DFT results

GW (G0W0@PBE) gives CaMgAsBr (Pmm2) a calculated minimum vertical band gap of 2.196 eV.
PBEsol gives Pt₄ReEr (F4̄3m) a lattice parameter a of 7.383 angstrom, a ρ_calc of 18.71 g/cm³ and a mean distance to the closest neighbouring atom of 2.751 angstrom.
optB88-vdW gives Nb₃Ti₂CN₄ (Immm) a calculated band-gap energy of 0.00 eV.
r²SCAN predicts that La₂RuBiO₆ (R3) has a DOS within ~0.2 eV of EF of 0.432 states/eV per atom, a spin polarisation of the electronic states near the Fermi level of -99.99 % and a largest local magnetic moment (spin contribution) of 0.824 Bohr magnetons.
PBEsol gives an atomically thin sheet of In₄Te₂SeS a lattice parameter a of 4.108 angstrom, a cell parameter along the b axis of 7.108 angstrom, a mean distance to the closest neighbouring atom of 2.690 angstrom and a distance between the outermost atomic planes of 5.481 angstrom.
PBE+U predicts that Rb2Mn2Sb2O7 (Imm2) has a largest local magnetic moment (spin contribution) of 3.940 Bohr magnetons.
PBE predicts that Zr₃Hf₂O₁₀ (C2/m) has a lattice parameter a of 11.96 angstrom, a cell parameter along the b axis of 3.606 angstrom, a c lattice constant of 8.833 angstrom, a ρ_calc of 7.918 g/cm³, a mean distance to the closest neighbouring atom of 2.199 angstrom and a conventional-cell β of 119.5 degrees.
In the lab, LuS (Fm-3m) shows a volume of 19.12 Å³/atom (diffraction). PBE gives rock-salt LuS (Fm-3m) a volume per atom of 19.5 Å^3/atom.
PBE predicts that ZrHfPb₂O₆ (P4/mmm) has a ρ_calc of 8.914 g/cm³, a mean distance to the closest neighbouring atom of 2.259 angstrom, a lattice parameter a of 4.173 angstrom, a c lattice constant of 8.346 angstrom and an average Zr-site bond length (6 nearest neighbors) of 2.087 angstrom.
LDA gives AlGaIn₄N₆ (P3m1) a conduction-band effective mass of 0.07 mₑ.
PBE predicts that PdPtGeSi (Pmn21) (on the lattice of PdNiGeSi) has a DOS within ~0.2 eV of EF of 0.234 states/eV per atom.
PBE gives Ge₅SnN₈ (Pm) (+0.5% biaxial strain in the (100) plane) a lattice parameter a of 8.186 angstrom, a cell parameter along the b axis of 3.186 angstrom, a c lattice constant of 8.325 angstrom, a ρ_calc of 5.221 g/cm³, a mean distance to the closest neighbouring atom of 1.870 angstrom and a distance from tin to the closest atom in its first coordination shell of 1.983 angstrom.
GFN1-xTB (tight binding) predicts that SnSi₃ (P3m1) (+2.4% uniaxial strain along [1-100]) has an elastic strain energy of 3.879 meV/atom and a uniaxial stress (+ tensile, − compressive) of 2.191 GPa.
PET-OMat-S (machine-learned potential) gives Al₄La (I4/mmm) a volume per atom of 21.3 Å^3/atom.
PET-OMat-S (machine-learned potential) gives Ta2Nb3TiC6 (Pm) (-2.4% uniaxial strain along [010]) a volume per atom of 11.1 Å^3/atom.
PBE predicts that Ru₂AsSi (Fm3̄m) (remark: without LO-TO splitting) has a maximum zone-center phonon frequency (no LO-TO splitting) of 256 cm^-1.
CHGNet 0.3.0 (machine-learned potential) predicts that WNbO₅ (Amm2) has a lowest zone-centre optic mode frequency (negative when imaginary) of -72.70 cm^-1.
In the lab, TiSrO3 (Pm-3m) shows an electron mass of 1.8 mₑ (roughly, a density-of-states mass, at light doping, below 9 K, from the electronic specific heat, on Nb-doped single crystals). PBE predicts that cubic TiSrO₃ has a conduction-band effective mass of 0.58 mₑ.
r²SCAN gives Ba2ZrTiO6 (P4/mmm) a conduction-band effective mass of 0.67 mₑ.
In the lab, Fe (Fm-3m) shows an ordered moment of 0.7 μB (γ (fcc), for Fe, approximate, metastable γ-Fe at low temperature). BLYP gives fcc Fe (Fm3̄m) (remark: not the ground state; doubtful: the cell isn't fully relaxed) a DOS within ~0.2 eV of EF of 1.394 states/eV per atom, an average vF of 2.707 10⁵ m/s, a spin polarisation of the electronic states near the Fermi level of -39.97 % and a largest local magnetic moment (spin contribution) of 2.496 Bohr magnetons.
vdW-DF-cx predicts that FeNi (R-3m) has a formation enthalpy of 0.01 eV/atom.
vdW-DF-cx gives Ru₄NbTi (F4̄3m) a DOS within ~0.2 eV of EF of 1.140 states/eV per atom.
PET-MAD-S 1.6 (machine-learned potential) gives Al₂Sc₄InYN₈ (Cm) a GH of 49.74 GPa, a polycrystalline Young's modulus (Hill) of 134.1 GPa, a Poisson's ratio (Hill) of 0.348, a longitudinal sound speed in the polycrystalline material of 7.216 km s⁻¹, a polycrystalline shear wave velocity of 3.484 km s⁻¹ and a Debye temperature from elastic constants of 484.7 K.
WC gives NiAuO₂ (P4̄m2) a DOS within ~0.2 eV of EF of 0.683 states/eV per atom.
LDA predicts that PbFe₂SrO₆ (P4/mmm) has a calculated band-gap energy of 0.00 eV.
PBEsol gives As₂FeAlO₆ (C2/m) a volume per atom of 10.7 Å^3/atom.
LDA predicts that Cu₄PtNiCo₂ (P4mm) (remark: doubtful: it includes the strain energy of another functional's geometry) has a formation enthalpy of 0.10 eV/atom.
PET-MAD-S 1.6 (machine-learned potential) predicts that Hf₂GeSiTe₂ (P4̄m2) (remark: doubtful: it relaxed to a cell whose proportions differ from the given one's by over 8%) has a C44 of 24.04 GPa, a Poisson's ratio (Hill) of 0.162, a longitudinal sound speed in the polycrystalline material of 3.138 km s⁻¹, a polycrystalline shear wave velocity of 1.993 km s⁻¹ and a Debye temperature from elastic constants of 229.3 K.
PBE predicts that a sheet of ZrSnSe4 (+2% uniaxial strain in its plane, at right angles to a shortest lattice vector, other dimensions held) has a calculated band-gap energy of 0.00 eV.
In experiments on GeTe (Fm-3m), the volume is 26.81 Å³/atom (diffraction). rVV10 predicts that GeTe (Ibam) has a volume per atom of 37.3 Å^3/atom.
Experimentally, NaI (Fm-3m) has a band gap of 5.9 eV (rock salt, mostly low-temperature values). PBE predicts that NaI (Fm3̄m) has a calculated minimum vertical band gap of 3.588 eV.
PBEsol predicts that NbTaO₅ (Cm) has a formation enthalpy of -2.81 eV/atom.